Computed values

Q: What does GW (G0W0@r2SCAN) give for BiSbSeBr in R-3m (start: r²SCAN)?
A: The theoretical band-gap energy is 0.66 eV.

Task: estimate the r²SCAN result for tetragonal O4 Si1 Zn2 in No. 122.
Answer: magnetization M 0.00 Bohr magnetons per atom

Q: What does HSE give for tetragonal Al1 Ca3 O7 Sb1 in No. 107?
A: The V/N is 12.2 Å^3/atom.

Q: What does r2SCAN+rVV10 give for a (001) slab of tetragonal Sb1 Te3 in No. 123?
A: The surface formation energy is 0.26 J m⁻².

Q: What does the RPA on the bulk modulus (on r2SCAN's orbitals) give for kesterite Ag2ZnGeS4 in I-4?
A: The random phase approximation (RPA) bulk modulus B is 66 GPa.

Task: estimate the G0W0 with the Bethe-Salpeter equation (from r2SCAN) result for Ca3TeO6 in P21/c.
Answer: lowest direct excitonic transition energy from G₀W₀ and the Bethe–Salpeter equation 5.39 eV and theoretical exciton binding energy Eb accounted for in the optical band gap 1.34 eV

Task: estimate the r²SCAN result for tetragonal N5 Ta4 in No. 87.
Answer: E_f -1.27 eV per atom

Task: estimate the r2SCAN+DMFT at 600 K with a fixed double counting result for Hf2FeAl3 in R-3m.
Answer: daylight transmittance of a 10 nm film of the metal from dynamical mean-field theory 23 %, band gap in the paramagnetic state (DMFT optics) 0.0 eV, DMFT optical spectral weight below 0.5 eV relative to band theory 89 %, α_DMFT(λ = 5000 nm) 30.5 per μm, 5000 nm optical reflectivity within DMFT 87 % and solar absorptance αs of a planar surface (DMFT) 43.3 %

Task: estimate the HSE result for trigonal Mg1 O2 Zn1 in No. 156 (remark: without LO-TO splitting).
Answer: maximum zone-center phonon frequency (no LO-TO splitting) 548 cm⁻¹

Task: estimate the r²SCAN result for a (11-20) slab of hexagonal B4 Ba1 Rh6 in No. 191.
Answer: surface formation energy 1.47 J m⁻²

Q: What does r²SCAN give for the (10-10) surface of ScRh6P4 in P-6?
A: The surface formation energy is 1.57 J m⁻².

Task: estimate the Boltzmann equation in r2SCAN+U result for CoTi2O5 in Cmcm.
Answer: coherence fraction κC/κL at 300 K (r2SCAN+U, BTE) 8.00 % and mean relative phonon linewidth at 300 K (BTE, r2SCAN+U) 3.00 %

When ZnSe (zincblende, F-43m) is measured, the electronic permittivity is 6.2 (300 K).
Q: What does r²SCAN give for wurtzite ZnSe?
A: The electronic contribution to the dielectric constant from r2SCAN is 6.29.

When Mg2Ga (P-62c) is measured, the volume is 20.15 Å³/atom (diffraction).
Q: What does r²SCAN give for Mg2Ga in P-62c?
A: The V/N is 19.7 Å^3/atom.

Task: estimate the r²SCAN result for MnTi2S6 in P-31m.
Answer: shear modulus 19 GPa and elastic modulus (E) 47 GPa

In the lab, Ag2HgSnSe4 (Pmn21) shows a volume of 27.13 Å³/atom (diffraction).
Task: estimate the HSE06+D3 result for wurtzite-stannite Ag₂HgSnSe₄.
Answer: V/N 26.9 Å^3/atom